Simulation summary

crystal & symmetry & theory & result & measured \\
\hline
SrGaAlTe4 & P4/nbm & r2SCAN+rVV10 & band gap pressure coefficient -61.2 meV/GPa; calculated slope of E$_g$ versus the natural logarithm of volume 1.72 eV; calculated direct-gap volume deformation potential a$_V$ 2.70 eV; bulk modulus under hydrostatic loading 28.1 GPa & - \\
SnCdCu$_2$Te$_2$S$_2$ & Fmm2, no. 42 & r2SCAN+rVV10 & shear modulus G 21.2 GPa; Young's modulus E 56.9 GPa; Poisson's ratio 0.34; density 5.61 g/cm³; bulk modulus under hydrostatic loading 60.7 GPa; universal anisotropy 0.90 & - \\
Sc2ZrPd5 & Pbam & DFT-r2SCAN & optical reflectivity R at 450 nm 44 %; optical reflectivity R at 550 nm 47 %; optical reflectivity R at 633 nm 51 %; optical reflectivity R at 650 nm 51 % & - \\
CuCa$_2$Ge$_6$ & Amm2, no. 38 & DFT-r2SCAN & cell volume per atom 20.4 Å^3/atom & - \\
Os$_2$La$_3$O$_{10}$ & C2/m, no. 12 & DFT-r2SCAN & m$_h$* (8° from c) 4.2 mₑ; effective mass of holes in the b direction 11 mₑ; m* of holes at 8° from the normal to (100) 14 mₑ & - \\
Rh$_2$Ca$_3$P$_3$ & Cmcm, no. 63 & DFT-r2SCAN & average imaginary part of the interband relative permittivity (800–2500 nm) 20 & - \\
CeLa$_2$Cs$_3$Se$_6$ & C2/m, no. 12 & r2SCAN+rVV10 shifted to the HSE06 gap & refractive index at 589 nm normal to the ab plane 2.06; refractive index along the a axis at 589 nm 2.13; n (E ∥ b, λ = 589 nm) 2.13 & - \\
BiMg$_4$CsSb$_2$ & P4/mmm, no. 123 & r2SCAN+rVV10 & cesium 5p occupation number per atom 6.0; cesium 5p band centre (filled states only, valence band top at zero) -8.89 eV; bismuth 6s occupation number per atom 1.8; bismuth 6s band centre (filled states only, valence band top at zero) -10.88 eV; bismuth 6p occupation number per atom 5.0; bismuth 6p band centre (filled states only, valence band top at zero) -2.40 eV & - \\
In$_2$TlRbBr$_8$ & I$\bar{4}$, no. 82 & r2SCAN+rVV10 shifted to the HSE06 gap & E$_{onset}$ (direct absorption, α = 1/μm) 4.06 eV; calculated absorption onset energy minus bandgap 0.10 eV; E$_{onset}$ (direct absorption, α = 10/μm) 4.16 eV; absorption coefficient at 589 nm from direct transitions 0.00 per μm; ideal PCE at 0.5 μm absorber thickness (direct transitions only) 0.0 % & - \\
RbCaSbCl6 & P312 & r2SCAN shifted to the HSE06 gap+SOC & n$_∞$ 1.81; optical dielectric constant 3.26; RI at 589 nm 1.87; birefringence Δn at long wavelengths 0.022; 589 nm birefringence 0.027; Abbe no. 18 & - \\
InNi$_4$Zr & F$\bar{4}$3m, no. 216 & DFT-r2SCAN & molecular-field ordering temperature 7.5 K; Curie–Weiss θ 7.5 K; bandwidth of the spin-wave dispersion 96 meV & - \\
BaZrP$_2$O$_8$ & P$\bar{3}$, no. 147 & r2SCAN+SOC & valence-band spin splitting 0.00 meV; valence-band spin-splitting coefficient α 0.00 eV Å; spin-orbit-induced spin splitting in the conduction band 0.00 meV; k-linear conduction-band spin-splitting coefficient 0.00 eV Å & - \\
CaCoZn2Ga & P4/mmm & DFT-r2SCAN & electric field gradient V$_{zz}$ at Ca -0.13 ×10²¹ V/m²; EFG asymmetry parameter η at the Ca site 0.00; magnitude of C$_Q$(Ca) 0.128 MHz; highest nuclear quadrupole resonance frequency of calcium 0.027 MHz; electric field gradient V$_{zz}$ at Co 0.37 ×10²¹ V/m²; EFG asymmetry parameter η at the Co site 0.00 & - \\
Sn$_2$Hf & Cmcm, no. 63 & DFT-r2SCAN & density of electronic states at ε$_F$ 0.30 per eV per atom & - \\
CaGd₄ON₄ & I4/m & r2SCAN shifted to the HSE06 gap & n$_∞$ 2.84; optical dielectric constant 8.09; RI at 589 nm 2.85; birefringence Δn at long wavelengths 0.111; 589 nm birefringence 0.007; E$_{onset}$ (direct absorption, α = 1/μm) 1.13 eV & - \\
RbHB$_2$P$_2$O$_9$ & P2$_1$/c, no. 14 & r2SCAN shifted to the HSE06 gap & n$_∞$ 1.54; optical dielectric constant 2.38; RI at 589 nm 1.55; birefringence Δn at long wavelengths 0.019; 589 nm birefringence 0.020; Abbe no. 96 & - \\
Ir$_4$Ca$_2$GeSi$_3$ & P$\bar{4}$m2, no. 115 & DFT-r2SCAN & width of the photon-energy range with hyperbolic dispersion 0.00 eV; average imaginary part of the interband relative permittivity (800–2500 nm) 37 & - \\
SrLaGaGe & Amm2 & DFT-r2SCAN & shear modulus G 32.2 GPa; Young's modulus E 79.1 GPa; Poisson's ratio 0.23; density 5.38 g/cm³; bulk modulus under hydrostatic loading 48.3 GPa; universal anisotropy 0.34 & - \\
MgSn2Sb2 & Cmc21 & r2SCAN+rVV10 & single-crystal elastic constant C44 7.6 GPa; single-crystal elastic constant C55 21.6 GPa; single-crystal elastic constant C66 26.5 GPa & - \\
MgBaO$_2$ & P3$_1$21, no. 152 & DFT-r2SCAN & electron band mass 0.47 mₑ & - \\
W$_2$Ca$_2$N$_5$ & C2/m, no. 12 & DFT-r2SCAN & bare intraband plasma frequency ħω_p 1.62 eV; unscreened plasma energy (minimum over polarisation directions) 0.40 eV; lowest plasmon frequency 0.92 eV; onset of interband transitions 1.19 eV; transparency bandwidth above the plasmon resonance 0.27 eV; solar absorptance of an opaque sample 73 % & - \\
Na2Rh2SnO6 & C2/m & r2SCAN shifted to the HSE06 gap & refractive index at 589 nm normal to the ab plane 1.95; n (E ∥ b, λ = 589 nm) 2.26; refractive index along the a axis at 589 nm 2.27 & - \\
samarium dititanate & Fd$\bar{3}$m, no. 227 & DFT-r2SCAN & shear modulus G 107 GPa; Young's modulus E 274 GPa; Poisson's ratio 0.27; density 6.31 g/cm³; bulk modulus under hydrostatic loading 202 GPa; universal anisotropy 0.00 & bulk modulus 185.4 GPa (pyrochlore, single crystal, single-crystal high-pressure XRD) \\
Au$_2$Ni$_3$Sr & P6/mmm, no. 191 & DFT-r2SCAN & magnetisation μ$_{0M}$ 0.17 T; spin polarization P at the Fermi energy -64 % & - \\
manganese monogermanide & P6$_3$/mmc, no. 194 & DFT-r2SCAN & optical reflectivity R at 450 nm 50 %; optical reflectivity R at 550 nm 50 %; optical reflectivity R at 633 nm 49 %; optical reflectivity R at 650 nm 50 % & - \\
Na3MnNp2Se6 & C2/m & r2SCAN+rVV10 & E$_{VBM}$ − E$_{VBM}$(opposite spin) 1.28 eV; absolute difference between majority- and minority-spin CBM energies 0.81 eV & - \\
V3Mn2Al3 & Immm & DFT-r2SCAN & ε$_2$^inter(0.5 eV) 40; ε$_2$^inter(0.75 eV) 31; ε$_2$^inter(1 eV) 27; ε$_2$^inter(1.25 eV) 24; ε$_2$^inter(1.5 eV) 21; ε$_2$^inter(2 eV) 21 & - \\
AuBa$_2$As & R3m, no. 160 & r2SCAN+rVV10 & calculated minimum direct band gap with spin-orbit coupling 0.84 eV & - \\
Sc6AlBi2 & P-62m & DFT-r2SCAN & total spin magnetic moment with spin-orbit coupling 5.62 μB per formula unit & - \\
Al$_5$Cu$_3$Y$_2$ & Ibam, no. 72 & DFT-r2SCAN & CIELAB lightness 74; colour parameter a* 0.00; yellowness (b*) -2; chroma in the CIE L*a*b* colour space 2 & - \\
CrTiSb & Pnma, no. 62 & DFT-r2SCAN & Ti-3d N(E$_F$) per eV per Ti atom 0.49; Cr-3d N(E$_F$) per eV per Cr atom 0.23; Sb-5s N(E$_F$) per eV per Sb atom 0.005; Sb-5p N(E$_F$) per eV per Sb atom 0.042 & - \\
Ba2Be2O(BO3)2 & P-6c2 & DFT-HSE06 & calculated E$_g$ (direct) 5.75 eV; calculated SOC-corrected band gap 5.53 eV & - \\